Calculated properties

PtPdGeSi (P4mm) was studied in PBE (remark: doubtful), where its electronic density of states near the Fermi level (within about 0.2 eV) equals 0.174 states/eV per atom.

Within PBEsol, cubic SrTiO3 (Pm-3m) (+1.5% uniaxial strain along [111]) is found to have a strain energy per atom of 2.229 meV per atom and a longitudinal stress in uniaxial tension (+) or compression (−) of 4.118 GPa.

Nb1 S4 Sn1 (P-6m2, #187) was studied in PET-OMat-S (machine-learned potential) (remark: doubtful: it includes the strain energy of another functional's geometry), where its formation enthalpy equals -0.49 eV atom⁻¹.

Within PBE, Mg1 O3 Zn2 (P3m1, #156) (biaxially strained by -1.5% in the (10-10) plane) is found to have a calculated minimum direct band gap of 1.161 eV. Experimentally, Mg1 O3 Zn2 (alloy, P63mc) has a band gap of 3.99 eV (film, optical transmission).

Bi3 Sb5 (R3m, #160) was studied in PBEsol, where its cell parameter a equals 8.805 angstrom, its length of lattice vector c equals 11.39 angstrom, its crystal density equals 8.047 g/cc and its mean distance to the closest neighbouring atom equals 2.964 angstrom.

Within PBE, C1 Si7 (I-42m, #121) is found to have a transverse elastic wave velocity in the polycrystal of 5.516 km/s and a ΘD (elastic) of 701.2 K.

Within r²SCAN, O6 Ru1 Sr2 Ti1 (P4/mmm, #123) (remark: doubtful) is found to have a volume of 12.0 Å³ per atom.

B2 N1 P1 (Cm, #8) (biaxially strained by -0.75% in the (001) plane) was studied in PBEsol, where its reciprocal of the direction-averaged inverse hole effective mass equals 0.385 m0, its strain energy per atom equals 1.717 meV per atom and its average in-plane stress (σxx + σyy)/2 (tensile > 0) equals -4.065 GPa.

Within PET-OMat-S (machine-learned potential), beta-pyrochlore CsW2O6 (biaxially strained by -2% in the (001) plane) is found to have a strain energy per atom of 9.550 meV per atom and an average in-plane stress (σxx + σyy)/2 (tensile > 0) of -4.862 GPa.

Li2AuCuCd4 (R3m) was studied in PBE, where its volume equals 17.9 Å³ per atom.

Within LDA, N2 Nb1 Ti1 (P4/mmm, #123) ((110) plane strained biaxially by +2.4%, remaining dimensions unchanged) is found to have an electronic density of states near the Fermi level (within about 0.2 eV) of 0.491 states/eV per atom, a strain energy per atom of 27.99 meV per atom and an average in-plane stress (σxx + σyy)/2 (tensile > 0) of 18.16 GPa.

Nb1 Re1 S8 W2 (P3m1, #156) was studied in PBE+D3(BJ), where its volume equals 17.5 Å³ per atom.